Crystal & Symmetry & System & Method & Remark & Result & experimental value \\
\hline
ordered Si$_{0.5}$Sn$_{0.5}$ & No. 221 & - & DFT-PBE & - & volume 21.5 Å³/atom & - \\
PbS & No. 225 & with the lattice vectors of BaS & DFT-PBEsol & - & hole mass (harmonic mean over directions) 0.254 m_e & unstrained PbS (halite, Fm-3m): hole mass 0.1 m_e (density-of-states) \\
SnGe$_2$O$_6$ & No. 21 & - & SevenNet-0 (machine-learned potential) & - & lowest optical phonon at the zone centre (negative if imaginary) -116.5 cm⁻¹ & - \\
rhombohedral SrHfNi2Sb2 & No. 160 & under uniaxial strain of +2% in the [1-100] direction & DFT-PBEsol & - & lattice constant a 4.383 Å; lattice constant c 23.59 Å; density 8.057 g/cm³; mean distance to the nearest neighbour 2.588 Å; shortest distance from Ni to its first shell of neighbours 2.373 Å; longest distance from Ni to its first shell of neighbours 2.706 Å & - \\
AgCuAu2Sn2 & Immm & -1.5% uniaxial strain along [001] & PBE+D3(BJ) & - & volume 19.2 Å³/atom & - \\
Cu$_4$TiS$_4$ & No. 121 & - & DFT-PBEsol & - & electron effective mass 0.78 m_e & - \\
Zn$_2$SiO$_4$ & No. 122 & (001)-plane biaxial strain: -1.5% & DFT-r2SCAN & - & energy relative to the unstrained cell 2.181 meV/atom; mean in-plane stress, positive in tension -1.945 GPa & - \\
InGaB$_2$N$_4$ & No. 38 & - & DFT-PBEsol & - & volume 9.2 Å³/atom & - \\
YInN$_2$ & No. 129 & -0.8% axial strain in the [110] direction & PET-MAD-S 1.6+D3(BJ) (machine-learned potential) & - & energy relative to the unstrained cell 0.647 meV/atom; uniaxial stress, positive in tension -1.974 GPa & - \\
Sb4Se5S & - & sheet, +1.6% uniaxial strain in its plane, at right angles to a shortest lattice vector & DFT-PBEsol & - & hole mass (harmonic mean over directions) 0.733 m_e; energy relative to the unstrained cell 0.494 meV/atom; uniaxial stress, positive in tension 0.392 N/m & - \\
BaAl$_2$HfO$_6$ & No. 155 & - & DFT-r2SCAN & doubtful: it includes the strain energy of another functional's geometry & formation energy -3.17 eV/atom & - \\
CaV$_2$SiO$_6$ & No. 5 & - & PBE+U & - & lattice constant a 10.36 Å; lattice constant b 8.876 Å; lattice constant c 5.540 Å; β of the conventional cell 107.9 ° & - \\
ordered Mg$_{0.2}$Cd$_{0.8}$O & No. 8 & P = 2.5 GPa & PET-OMAD-S+D3(BJ) (machine-learned potential) & - & volume 14.6 Å³/atom & - \\
Sn$_2$AlBiO$_6$ & No. 225 & - & SevenNet-l3i5 (machine-learned potential) & - & formation energy -1.28 eV/atom & - \\
α-Sn & - & - & CHGNet 0.3.0 (machine-learned potential) & without LO-TO splitting & highest zone-center phonon 137 cm-1 & Sn (diamond cubic (alpha-Sn), Fd-3m): highest zone-centre phonon 198 cm⁻¹ (film, 300 K, Raman spectroscopy) \\
W$_2$TiVO$_8$ & No. 71 & (001)-plane biaxial strain: -1.2% & DFT-PBE & not the ground state; doubtful & energy relative to the unstrained cell 6.196 meV/atom & - \\
monoclinic HfO$_2$ & No. 14 & - & HSE06@PBE & - & calculated smallest direct gap 5.897 eV & smallest direct gap 5.61 eV (monoclinic, powder, 300 K, diffuse reflectance) \\
CoNiCu2 & Pmm2 & - & DFT-PBE & - & formation energy 0.06 eV/atom & - \\
YGaAlN$_3$ & No. 1 & - & DFT-PBE & doubtful: it includes the strain energy of another functional's geometry & formation energy -1.10 eV/atom & - \\
CuZn$_2$I$_6$ & - & two-dimensional crystal, with the lattice vectors of CuNi$_2$I$_6$ & DFT-r2SCAN & doubtful & magnetic moment 0.10 μB/atom & - \\
Hf5S6Se4 & Cm & - & HSE06@PBE & - & calculated smallest direct gap 1.439 eV & - \\
CuAlTe$_2$ & No. 156 & - & DFT-PBEsol & - & volume 27.1 Å³/atom & - \\
NbO$_2$ & - & two-dimensional crystal, isotropic in-plane strain of +0.5% & DFT-PBE & - & work function 7.01 eV & - \\
ZrNbN2 & P3m1 & - & DFT (LDA) & - & density of states within about 0.4 eV of the Fermi level 0.406 states/eV per atom & - \\